We ran TM on a tantalum atom occupying a strontium lattice site in SrHgPb (Cmc21) (substituted fraction x = 1/8) and found that its density of states within about 0.4 eV of the Fermi energy is 0.426 states/eV per atom.
We ran r2SCAN on In2Al3GaN6 (Pm) and found that its conduction-band effective mass is 0.22 m_0.
When double perovskite CaHe2ZrF6 is calculated with HSE06, the theoretical minimum direct band gap is 9.305 eV.
We ran v2-sregTM on RhPt2Al3 (P4/mmm) and found that its density of states within about 0.2 eV of the Fermi energy is 0.377 states/eV per atom.
We ran LDA on Ga3Al2B10P15 (P1) (near configuration) (remark: doubtful: it includes the strain energy of another functional's geometry) and found that its binding energy Eb of the defect pair (negative for attraction) is 0.169 eV.
When a palladium atom occupying a titanium lattice site in β-Ti3Au (substituted fraction x = 1/24) is calculated with HSE06, the density of states within about 0.4 eV of the Fermi energy is 0.565 states/eV per atom.
We ran r2SCAN on YMn2GeSi (100) (I4mm) (t_film = 5.8 Å) and found that its net spin moment is 1.30 μ_B/atom.
When BaMoWO6 (P312) is calculated with HSEsol, the theoretical Eg is 0.00 eV.
When a neutral vacant gadolinium site (20-fold site) in GdCo4B (P6/mmm) (simulation box of 36 atoms) is calculated with PBEsol+DMFT, the maximum long-time d-shell magnetic moment in the paramagnetic phase is 0.993 μB and the max. instantaneous d moment is 1.672 μB.
We ran GAM on the (010) surface of RbAu2PSe4 (I222) (8.0 Å film) and found that its electron affinity χ is 3.30 eV.
We ran r2SCAN on a neutral vacant tantalum site (next to 1 Al, 6 Ta and 7 W) in Ta6W5Al (C2/m) (simulation box of 24 atoms) and found that its density of states within about 0.4 eV of the Fermi energy is 0.744 states/eV per atom.
When Ga2Te5 (digallium pentatelluride) (I4/m) is calculated with HSE06, the compression modulus is 16 GPa.
When a neutral vacant antimony site (site 2 of 7) in GaAl6Sb7 (R3m) (simulation box of 42 atoms) is calculated with r2SCAN, the total spin magnetic moment of the cell is 1 μB and the largest atomic spin magnetic moment is 0.148 μB.
We ran HSE06 on a (110) thin film of BaSr2Zn (approximately 8 Å thick, indexed in the ordered unit cell, with Ca on the outermost Ba sites) and found that its work function φ is 2.63 eV.
When MnPd10 (C2/m) is calculated with r2SCAN, the net spin moment is 0.70 μ_B/atom.
When a neutral Au-on-Zn antisite (5-fold site) in Ba2Au4Zn3Ga (P-4m2) (30-atom cell, from the pure elements) is calculated with PET-OMat-S (machine-learned potential), the defect formation enthalpy ΔHf is -0.09 eV.
When ZrPtGe (P63mc) is calculated with SevenNet-0 (machine-learned potential), the ΔEf is -0.97 eV/atom.
We ran LDA on a 2D form of CoO2 (cobalt(IV) oxide) (R-3m) (2 monolayers) and found that its work function φ is 7.95 eV.
When Br substituting for Se (next to 2 Ag, 3 Ca and 1 Y) in Ca2YAgSe4 (P2/m) (1 in 16) is calculated with SOGGA11 (remark: doubtful), the total spin magnetic moment of the cell is 0.352 μB and the largest atomic spin magnetic moment is 0.039 μB.
When SrCuO4 (001) (P-1) (t_film = 12.2 Å) is calculated with r2SCAN, the work function φ is 5.05 eV.
We ran LDA on ZrV2Ru3 (110) (P4/mmm) (t_film = 8.4 Å) and found that its density of states within about 0.2 eV of the Fermi energy is 1.217 states/eV per atom.
When an aluminum atom occupying a zinc lattice site (site 1 of 2) in MgCd3Zn2O6 (Pm) (substituted fraction x = 1/4) is calculated with r2SCAN, the substitution energy E_sub is -3.37 eV.
We ran PBEsol on URhSn (P-62m) and found that its density of states within about 0.4 eV of the Fermi energy is 1.937 states/eV per atom, its spin polarization near the Fermi level is 79.02 % and its largest atomic spin magnetic moment is 1.892 μB. In the lab, URhSn (P-62m) shows an ordered moment of 2.1 μB (for U, neutron scattering).
We ran MACE-MPA-0 (machine-learned potential) on Hf3AlP (Cmcm) and found that its cell volume per atom is 19.6 Å³ per atom.
We ran r2SCAN on neutral antisite platinum on the yttrium sublattice (site 2 of 2) in Y3TaPt12 (P4/mmm) (relative to the pure elements, supercell of 32 atoms) and found that its defect formation enthalpy ΔHf is 4.77 eV.
When a hafnium atom occupying an yttrium lattice site in perovskite YGaO3 (Pnma) (x_Hf = 25%) is calculated with r2SCAN, the lattice parameter a is 5.613 Å, the length of lattice vector b is 7.630 Å, the c-axis lattice parameter is 5.199 Å, the mean distance between the dopant and its 8 nearest neighbours is 2.304 Å and the per-atom volume change ΔV/V0 is 1.426 %.
When RuCuGa2 (110) (P4/mmm) (t_film = 8.8 Å) is calculated with r2SCAN, the work function φ is 4.72 eV.
When HgInPSe (11-20) (R3m) (t_film = 6.3 Å) is calculated with HSE06, the theoretical Eg is 1.72 eV.
When a calcium atom occupying a magnesium lattice site in SrMg2H6 (P-31m) (substituted fraction x = 1/6) is calculated with r2SCAN, the substitution energy E_sub is -0.29 eV.
When ScGaN2 (R-3m) is calculated with GAM, the theoretical minimum direct band gap is 2.723 eV.
We ran r2SCAN on Cu3Mo2O9 (P-1) and found that its largest atomic spin magnetic moment is 0.690 μB. In the lab, Cu3Mo2O9 (monoclinic P2_1/m, P21/m) shows an ordered moment of 0.5 μB (for Cu, 1.6 K, neutron powder diffraction).
We ran r2SCAN on N substituting for O in SrZnO2 (P3121) (1 in 18) and found that its substitution energy E_sub is 4.93 eV.